DFT results

When a substitutional boron impurity at the nitrogen site in Sc$_{3}$AlN$_{2}$ (scandium aluminum nitride) (space group P6$_{3}$/mmc, no. 194) (site fraction 1/16) is calculated with SevenNet-l3i5 (machine-learned potential), the substitution energy is 3.65 eV.
We ran DFT-PBEsol on the (101) surface of Z phase (NbCrN) (11.1 Å thin film) and found that its work function is 4.20 eV.
When an intermetallic W$_{2}$Pt$_{3}$Pd(110) slab (space group Pmm2, no. 25) (4.5 Å thin film) is calculated with mBEEF, the work function is 5.25 eV.
We ran DFT-HSE06 on Hf substituting for Y in YVO4 (space group I41/amd) (1 in 6) and found that its computed widest gap near the Fermi level is 4.103 eV and its computed gap between filled and empty levels is 0.000 eV. Experiment gives undoped YVO4 (I41/amd) an optical gap of 3.7 eV (powder, 295 K, inflection point of the photoluminescence excitation edge).